{"formula": "Cs11La13N2Se6S17", "sg": "Pm", "xc": "r2SCAN meta-GGA", "enthalpy of formation [eV/atom]": -2.1}
{"formula": "Ba3Bi2O8", "sg": "R-3m", "xc": "DFT (PBEsol)", "shear modulus of elasticity [GPa]": 14, "Young's modulus E [GPa]": 38}
{"formula": "Ag4Sn7Se16", "sg": "R-3m", "xc": "r²SCAN+rVV10", "B0 [GPa]": 38}
{"formula": "Bi3V2Br4", "sg": "P-1", "xc": "r²SCAN+rVV10", "V/N [Å³/atom]": 32}
{"formula": "W2FeNiB2", "sg": "Pmn2_1", "xc": "r2SCAN meta-GGA", "net magnetization [μ_B/atom]": 0.0}
{"formula": "B2 CoAl", "sg": "Pm-3m", "xc": "DFT (PBEsol)", "D_calc [g/cm3]": 6.34, "formation energy with respect to competing phases [meV per atom]": -108, "density of states at the Fermi energy [per eV per atom]": 0.35, "measured": "density 6.14 g/cm³ (B2, from lattice parameters)"}
{"formula": "LiNiCuZnSb2", "sg": "I2_12_12_1", "xc": "r2SCAN meta-GGA", "V/N [Å³/atom]": 18}
{"formula": "Gd6Al9SiO23N", "sg": "C2", "case": "site: Gd1", "xc": "PBEsol ΔSCF, scaled to measurement", "estimated E_abs (Ce³⁺, lowest 4f→5d) [eV]": 2.13}
{"formula": "Sc3MgCu4", "sg": "Im-3m", "xc": "r2SCAN meta-GGA", "B0 [GPa]": 90}
{"formula": "LiCaMgAl2SbTe4", "sg": "P1", "xc": "HSE06 hybrid DFT", "calculated direct band gap [eV]": 2.94, "bandgap calculated with spin–orbit coupling (SOC) [eV]": 2.68}
{"formula": "Ba2ZnWO6", "sg": "Fm-3m", "xc": "r2SCAN meta-GGA", "shear modulus of elasticity [GPa]": 62, "Young's modulus E [GPa]": 162}
{"formula": "SiPCl", "sg": "R3m", "xc": "r²SCAN+rVV10", "V/N [Å³/atom]": 23}
{"formula": "BaCrP", "sg": "P4/nmm", "xc": "r²SCAN+rVV10", "net magnetization [μ_B/atom]": 0.0}
{"formula": "LiTl8YCu6F24", "sg": "Pm-3", "xc": "DFT (PBEsol)", "highest magnetic moment on any atom [μ_B]": 0.72, "saturation magnetic polarisation Js [T]": 0.12, "magnetic energy difference ΔE = E_other − EFM (lowest-energy other order) [meV per magnetic atom]": 2}
{"formula": "Ca6CrRuN6", "sg": "R3", "xc": "r2SCAN meta-GGA", "B0 [GPa]": 96}
{"formula": "Cu2ZnSnTe2Se2", "sg": "C2", "xc": "r²SCAN+rVV10", "D_calc [g/cm3]": 5.92, "formation energy with respect to competing phases [meV per atom]": 36, "cohesive energy per atom [eV/atom]": 3.32}
{"formula": "SrZnO2", "sg": "Pnma", "xc": "r2SCAN meta-GGA", "V/N [Å³/atom]": 14, "measured": "volume 13.90 Å³/atom (diffraction)"}
{"formula": "NiB", "sg": "P4_2/nmc", "case": "(111)-oriented surface, spin polarisation off", "xc": "r2SCAN meta-GGA", "surface energy [J m⁻²]": 1.7}
{"formula": "V7Te", "sg": "F4132", "xc": "r2SCAN meta-GGA", "D_calc [g/cm3]": 7.13, "formation energy with respect to competing phases [meV per atom]": 32, "cohesive energy per atom [eV/atom]": 4.50, "density of states at the Fermi energy [per eV per atom]": 0.76}
{"formula": "KNbO2", "sg": "P6_3/mmc", "xc": "r2SCAN meta-GGA", "remark": "no self-trapped carrier was found", "self-trapping energy of the electron polaron [eV]": 0.00}
{"formula": "Cs6LiGa4NbS12", "sg": "C2", "case": "(110)-oriented surface", "xc": "r2SCAN meta-GGA", "surface energy [J m⁻²]": 0.2}
{"formula": "Ac3BSe6", "sg": "Cmc2_1", "xc": "r2SCAN meta-GGA", "B0 [GPa]": 49}
{"formula": "InZr3N2", "sg": "P6_3/mmc", "case": "(10-10)-oriented surface", "xc": "r2SCAN meta-GGA", "surface energy [J m⁻²]": 1.6}
{"formula": "La10Cu7O22", "sg": "Cmmm", "xc": "r²SCAN+U+rVV10", "D_calc [g/cm3]": 6.75, "formation energy with respect to competing phases [meV per atom]": 31}